[DFT-HSE06] Na2NiO2 [P-3m1]: magnetic moment per atom = 0.29 μ_B/atom
[DFT-PBEsol] TiCoIr intermetallic [No. 74]: density = 12.19 g cm⁻³, mean nearest-neighbor separation = 2.518 Å, lattice parameter along the a axis = 4.694 Å, b-axis length = 5.096 Å, c = 6.812 Å, average Ti-site bond length (16 nearest neighbors) = 2.888 Å
[DFT-PBEsol] L10 iron platinum [No. 123]: magnetic moment per atom = 1.66 μ_B/atom [measured: net moment = 1.7 μB/atom]
[DFT-PBE] tungsten rhenium boride WRe3B8 [No. 44]: D(E) averaged from about 0.4 eV below to about 0.4 eV above E_F = 0.259 states/eV per atom
[DFT-PBEsol] V2RuCoSi2 [R-3m]: lattice parameter along the a axis = 3.770 Å, c = 20.83 Å, density = 6.179 g cm⁻³, mean nearest-neighbor separation = 2.383 Å, shortest Ru nearest-neighbour distance = 2.436 Å, maximum distance from Ru to its first-shell neighbors = 2.538 Å
[DFT-PBEsol] ordered AlP0.5As0.5 [No. 115]: volume per atom = 21.7 Å³ per atom
[rev-vdW-DF2] InBNP [No. 187]: enthalpy of formation = 2.05 eV atom⁻¹
[PET-MAD-S 1.6 (machine-learned potential)] cubic perovskite rubidium magnesium fluoride (remark: without LO-TO splitting): highest-frequency Γ mode without LO–TO splitting = 409 cm^-1
[optB88-vdW] Nb8CN7 [No. 12]: calculated bandgap = 0.00 eV
[rev-vdW-DF2] HfPtS4 [C2/m], on the lattice of HfZrS4: calculated bandgap = 0.44 eV
[rev-vdW-DF2] ordered GeS0.25Se0.75 [No. 6], -1.6% biaxial strain in the (001) plane: strain-induced change in total energy = 4.113 meV/atom, direction-averaged in-plane stress σ_ip (positive for tension) = -1.770 GPa
[RPBE] Fe3Rh2Co3Ga2 [P4mm] (remark: doubtful: it includes the strain energy of another functional's geometry): enthalpy of formation = -0.24 eV atom⁻¹
[optB86b-vdW] ordered Ge0.125Si0.875 [No. 38], +0.5% biaxial strain in the (100) plane: CBM effective mass = 0.32 m₀
[MACE-MPA-0 (machine-learned potential)] iron zinc germanide Fe6ZnGe [No. 10] (remark: without LO-TO splitting): highest-frequency Γ mode without LO–TO splitting = 263 cm^-1
[PBE+U] rubidium manganese copper fluoride Rb4Mn3CuF12 [No. 38]: enthalpy of formation = -2.86 eV atom⁻¹
[DFT (LDA)] cubic strontium zirconate [No. 221], at 2.5 GPa: calculated minimum direct energy gap = 3.526 eV
[DFT-PBE] 2H-copper scandium oxide, -2% biaxial strain in the (0001) plane: volume per atom = 12.7 Å³ per atom [measured: unstrained CuScO2 (P63/mmc): volume = 12.79 Å³/atom (250 K, diffraction)]
[DFT-PBEsol] ordered CoGe0.5Si0.5 [No. 4], +4.5% shear strain between [001] and [010]: mean nearest-neighbor separation = 2.313 Å, shortest Si nearest-neighbour distance = 2.277 Å, maximum distance from Si to its first-shell neighbors = 2.857 Å
[DFT-PBE] strontium palladium antimonide SrPd2Sb2 [No. 129]: volume per atom = 24.0 Å³ per atom
[PBE+D3(BJ)] gallium(II) sulfide (GaS) [No. 186], +3.38% shear strain between [1-100] and [11-20]: calculated bandgap = 1.40 eV [measured: unstrained GaS (phase not stated): band gap = 2.5 eV (indirect, bulk)]
[SevenNet-l3i5 (machine-learned potential)] hafnium silicate (HfSiO4) [No. 216], -1.6% biaxial strain in the (001) plane: strain-induced change in total energy = 2.836 meV/atom, direction-averaged in-plane stress σ_ip (positive for tension) = -1.207 GPa
[rSCAN] Fe3Co2Pd intermetallic [No. 65] (remark: doubtful: it includes the strain energy of another functional's geometry): enthalpy of formation = -0.09 eV atom⁻¹
[DFT-r2SCAN] calcium zirconium tantalum oxide Ca2ZrTaO6 [No. 123]: volume per atom = 13.3 Å³ per atom
[PET-OMAD-S (machine-learned potential)] In7PAs5Sb [No. 160]: Θ_D (elastic) = 229.5 K
[PBE+D3(BJ)] PbSnBi2 [R3m]: volume per atom = 42.9 Å³ per atom
[optB86b-vdW] In3Pb intermetallic [No. 65]: D(E) averaged from about 0.2 eV below to about 0.2 eV above E_F = 0.442 states/eV per atom, average electron speed at the Fermi level = 10.56 10⁵ m/s
[DFT-PBEsol] GeGaSb3Te7 [No. 156]: D(E) averaged from about 0.4 eV below to about 0.4 eV above E_F = 0.265 states/eV per atom
[DFT-PBE] ordered Zr0.5Ti0.5Se2 [No. 115], at 0.5 GPa (remark: doubtful: the gap is so narrow that the bands may be crossed or inverted): calculated minimum direct energy gap = 0.091 eV
[DFT-PBE] cubic dititanium carbide, -3% biaxial strain in the (001) plane: volume per atom = 13.0 Å³ per atom
[DFT-PBEsol] Ag2CuTi intermetallic [No. 123], at 16 GPa: lattice parameter along the a axis = 3.754 Å, c = 4.017 Å, density = 9.597 g cm⁻³, mean nearest-neighbor separation = 2.655 Å
[DFT-PBEsol] TiRuIrAl intermetallic [No. 99], +3% uniaxial strain along [001], other dimensions held: calculated bandgap = 0.00 eV
[PET-OMat-S+D3(BJ) (machine-learned potential)] WMo3S8 [P63/mmc]: volume per atom = 17.5 Å³ per atom